First-principles data

- Al1 As2 Ga2 Sb1 (11-20) (space group #156), film thickness 4.1 Å: GGA-PBEsol surface energy 0.53 J m⁻²
- stishovite (SiO2) (space group P42/mnm), (110) surface, 15.0 Å film: BKS (force field) surface energy 2.94 J m⁻² [experimental value: SiO2 (amorphous): mean surface energy 0.259 J/m² (296 K, surface enthalpy, dried precipitated silica gel, heat of solution calorimetry)]
- zirconium carbide (Zr3C2) (space group #160), Si atom occupying a C lattice site (site 1 of 2), 12.5% Si-doped: GGA-PBE (remark: doubtful: the average over energy may be far from the value at the Fermi level itself, and can even change the other way) density of states within about 0.4 eV of the Fermi energy 0.484 states/eV per atom
- yttrium scandium aluminum nitride (Y2Sc3AlN6) (space group #12), (0 1 0) surface plane, film thickness 9.7 Å: LDA valence band maximum below the vacuum level 2.72 eV
- tantalum vanadium carbide (Ta2VC3) (space group #71), (0 1 0) surface plane, film thickness 8.7 Å: GGA-PBEsol surface energy 1.64 J m⁻²
- alpha-Bi2Se3, 2D sheet, 3L: r²SCAN+rVV10 EA 5.11 eV
- gold indium gallium antimonide (Au3In2GaSb2) (space group #25): PET-OMAD-S (machine-learned potential) enthalpy of formation -0.03 eV atom⁻¹
- Ge1 Mg1 N2 (11-20) (space group #156), film thickness 9.6 Å: GGA-PBE computed bandgap energy 0.80 eV [experimental value: Ge1 Mg1 N2 (Pna21): band gap 4.28 eV (film, optical transmittance)]
- PtCoO2 (space group R-3m), (11-20) surface, 5.7 Å film: WC density of states within about 0.2 eV of the Fermi energy 0.633 states/eV per atom
- Heusler MnCo2Si, neutral Si monovacancy, 32-site supercell: LDA average outward movement of the atoms coordinating the defect site 0.005 angstrom, maximum change in position of a host atom 0.043 angstrom
- Br1 Ga1 S1 (space group #59), 2D sheet, 2L: HSE06@PBE computed bandgap energy 2.24 eV
- indium gallium sulfide (In3GaS4) (space group #156), Hg atom occupying an In lattice site (site 1 of 3), on 1 of 12 sublattice sites: r²SCAN+rVV10 (remark: doubtful: it includes the strain energy of another functional's geometry) ΔE_sub 1.78 eV
- lead tin selenide (Pb2SnSe3) (space group #71): PET-MAD-S 1.6 (machine-learned potential) enthalpy of formation -0.59 eV atom⁻¹
- Ge1 Nb1 Si5 W2 (space group #8), neutral Si monovacancy (site 5 of 5), 27-atom supercell, referenced to the pure elements: rev-vdW-DF2 formation energy 2.76 eV
- Cs2 F1 N1, (100)-oriented slab, ~7 Å thick, indexed on the ordered crystal's axes, outermost Cs replaced by K: GGA-PBEsol density of states within about 0.2 eV of the Fermi energy 0.843 states/eV per atom
- calcium magnesium antimonide (CaMg2Sb2) (space group #164), (0001) surface plane, film thickness 22.4 Å: r²SCAN+rVV10 valence band maximum below the vacuum level 4.03 eV